Computed values

1. chalcopyrite silver aluminum diselenide (No. 122): AM05 volume 24 Å³ per atom [lab value: volume 23.83 Å³/atom (diffraction)]
2. CrF2 (P21/c): r²SCAN+D4 volume 13 Å³ per atom [lab value: volume 12.96 Å³/atom (diffraction)]
3. cubic gallium(III) antimonide: LAK bulk modulus 50 GPa [lab value: bulk modulus 56.1 GPa (4-coordinated)]
4. ferroelectric LiTaO3 (R3c): HSE06, corrected for spin-orbit coupling energy of formation -2.8 eV per atom [lab value: formation enthalpy -1416 kJ/mol (rhombohedral, powder, 298 K, oxide melt solution calorimetry with thermochemical cycle)]